Computed values

η-N2Ti3 (space group No. 166)
functional: LDA
density of states within about 0.2 eV of the Fermi level: 0.544 states/eV per atom

BaO4Sn3 (space group No. 190)
functional: PBEsol
bulk modulus: 41 GPa

Ni4W (space group No. 87), -2.4% uniaxial strain along [110]
functional: MEAM (force field)
lowest optical phonon at the zone centre (negative if imaginary): 192.9 cm⁻¹

Ga3TiV2 (space group No. 65)
functional: r2SCAN+SOC
density of states within about 0.2 eV of the Fermi level: 0.482 states/eV per atom

AlBiIn3P3 (space group No. 160)
functional: PBEsol
lowest optical phonon at the zone centre (negative if imaginary): 43.36 cm⁻¹
mean lattice thermal conductivity at 300 K: 8.526 W/(m K)
lattice thermal conductivity across the c axis at 300 K: 7.809 W/(m K)
lattice thermal conductivity along the c axis at 300 K: 9.961 W/(m K)
mean lattice thermal conductivity at 300 K with a single isotope of each element: 8.539 W/(m K)

ordered Cd0.75Hg0.25S0.75Te0.25 (space group No. 160)
functional: evGW0@r2SCAN
theoretical band gap: 1.06 eV

ordered In0.75Al0.25P (space group No. 121), on the lattice of In3AlAs4
functional: r²SCAN
theoretical band gap: 1.01 eV
measured: In0.75Al0.25P (alloy, P63mc): band gap = 2.05 eV (nanostructure, 300 K, cathodoluminescence)

Ag2SSe3SiZn (space group No. 1)
functional: PBEsol
volume: 22.4 Å³/atom

Eu4SeTe3 (space group R-3m)
functional: r²SCAN
remark: doubtful: the average over energy may be far from the value at the Fermi level itself, and can even change the other way
density of states within about 0.2 eV of the Fermi level: 1.386 states/eV per atom

Al4Co5Si (space group No. 123)
functional: PBEsol
transverse speed of sound in a polycrystal: 4.044 km/s
elastic Debye temperature: 601.4 K

ordered Sn1.5Ge1.5C (space group No. 160)
functional: HSE06
formation energy: 0.47 eV/atom

AsBr2Ca3I (space group No. 123)
functional: rMS-RPBEl
formation energy: -1.67 eV/atom

monocalcium gallate (space group No. 63)
functional: MACE-MPA-0 (machine-learned potential)
formation energy: -2.31 eV/atom

InPS2Se2 (space group No. 5)
functional: PET-OMAD-S+D3(BJ) (machine-learned potential)
bulk modulus: 29 GPa

zinc orthosilicate (space group No. 55)
functional: PBEsol
static dielectric constant: 16.8
measured: Zn2SiO4 (willemite): static permittivity = 6.6 (ceramic, millimeter-wave frequency)

C6Si5Ta (space group No. 156)
functional: PET-OMat-S (machine-learned potential)
remark: doubtful: the cell is unstable against strain in DFT
shear modulus (Hill average): 129.6 GPa
Young's modulus (Hill average): 320.4 GPa
elastic constant C11: 422.2 GPa
elastic constant C12: 100.2 GPa
elastic constant C13: 75.31 GPa
elastic constant C33: 473.9 GPa